DFT results

crystal; symmetry; system; method; remark; calculated minimum direct energy gap [eV]; lab value
orthorhombic ZrSi₂C₃; Imm2; lattice parameters set to TiSi₂C₃ values; LAK; -; 0.765; -
Li4HgSb2; R-3m; -; r2SCAN+rVV10; -; 1.155; -
monoclinic Hf₃N₄; C2/m; biaxially strained by -1.5% in the (001) plane; HSE12s; -; 1.936; unstrained Hf3N4 (I-43d): band gap = 1.8 eV (at an unstated temperature, by x-ray absorption and emission)
SrPb3Te4; Cmmm; -; RS-DDH; -; 1.335; -
rhombohedral ordered Ga₀.₅Al₀.₅P₀.₅As₀.₅; R3m; lattice parameters set to InAlPAs values; HSE06; -; 1.419; -
LiAuGe2; P-6m2; -; HSEsol; doubtful: the gap is so narrow that the bands may be crossed or inverted; 0.719; -
trigonal ordered MgSe₀.₁₂₅Te₀.₈₇₅; P3m1; -; rVV10; -; 1.927; -
zinc-blende CdSe; F-43m; -; DD-r2SCANH; -; 1.536; band gap = 1.7 eV (sphalerite, 300 K, direct)
triclinic Ca₄RuN₄; P-1; -; r2SCAN50; -; 3.944; -
rhombohedral CaMgAsCl; R-3m; -; HSE06+D3; -; 3.358; -
rhombohedral Mg₄SnSe₂Te₃; R3m; biaxially strained by -2% in the (0001) plane; HSE06; -; 1.708; -
tetragonal CdIn₂SiN₄; I-42m; at a pressure of 5 GPa; DSH; -; 2.407; -